Computed values

Formula  Symmetry  System  Theory  Remark  Result  experiment
tetragonal FePt₄Pd₄  I4/mmm  neutral Cᵢ center, 27-atom host supercell  DFT-PBEsol  -  electronic density of states near the Fermi level (within about 0.4 eV) 1.009 states/eV per atom; electron spin polarization in an energy window around EF -13.45 %; largest local magnetic moment (spin contribution) 3.274 Bohr magnetons  -
tetragonal BaCoGe  P4/nmm  -  SOGGA  -  electronic density of states near the Fermi level (within about 0.4 eV) 0.797 states/eV per atom  -
Cs2PbO2  P-1  -  HISS+SOC  -  calculated E_gap 3.0 eV  -
ScTe  P4/nmm  (110) surface, 14.1 Å film  DFT-HSE06  -  electronic density of states near the Fermi level (within about 0.2 eV) 0.362 states/eV per atom  -
DyCuSn  P63mc  -  v2-sregTM  -  net magnetization 1.6 μ_B/atom  -
hexagonal CrNiP  P-62m  neutral Ni_Cr center, 27-atom host supercell  PBEsol+DMFT  -  largest screened d-shell local moment in the paramagnetic phase 1.426 Bohr magnetons; instantaneous d-shell moment (maximum over sites) 2.419 Bohr magnetons  -
monoclinic Sr₆Te₄SSe  C2/m  -  DFT-HSE06  -  calculated E_gap 2.5 eV  -
tetragonal HfZr₄Zn₃  P4/mmm  Ta_Zr center (next to 4 Hf, 4 Zn and 4 Zr), site fraction 1/16  DFT-r2SCAN  doubtful: the cell may not be fully relaxed  electronic density of states near the Fermi level (within about 0.4 eV) 0.771 states/eV per atom  -
orthorhombic InSbSe₃  Cmc2₁  free-standing 2D crystal, N = 2 layers  HISS  -  calculated minimum vertical band gap 1.604 eV; directionally averaged hole effective mass (harmonic mean) 0.311 m_0  bulk InSbSe3 (Pnma): band gap 0.92 eV (optical measurement)
tetragonal La₂Sc₄Ge₃O₂  I4/mmm  (101) surface, 8.4 Å thick  DFT-HSE06  -  calculated E_gap 0.0 eV  -
Ta4Ru5Zn  P4/mmm  -  r2SCAN+SOC  doubtful: it includes the strain energy of another functional's geometry  ΔHf -0.4 eV per atom  -
elpasolite Cs₂NaBiF₆  Fm-3m  neutral Hᵢ center, 30-atom host supercell  DFT-r2SCAN  -  net magnetic moment of the simulation cell (spin only) 0.997 Bohr magnetons; largest local magnetic moment (spin contribution) 0.396 Bohr magnetons  -
hexagonal WSi₂  P6₂22  Na_W center, site fraction 1/9  DFT-r2SCAN  -  calculated E_gap (HOMO-LUMO) 0.000 eV  -
monoclinic RbKI₂O₆  Pm  neutral Va_O center (1-fold site), 30-atom simulation cell, with respect to the elemental phases  DFT-r2SCAN  doubtful: two programs disagree under PBEsol  formation energy 1.7 eV  -
tetragonal SrScSn  P4/nmm  (100) surface, 4.8 Å thick  WC  doubtful: it includes the strain energy of another functional's geometry  E_surf 0.8 J/m²  -
monoclinic HfZr₂Fe₂Co₇  C2  -  PET-OMat-S (machine-learned potential)  -  shear modulus (VRH average) 61.66 GPa; isotropic Young's modulus in the Voigt–Reuss–Hill (VRH) scheme 160.7 GPa; maximum zone-centre vibrational frequency of the computational cell 332.6 cm-1; mixing enthalpy with respect to R-3m HfZr₂Co₉ and R-3m HfZr₂Fe₉ -2.133 meV per atom; Poisson's ratio (Hill) 0.303; polycrystalline longitudinal sound velocity 4.868 km/s  -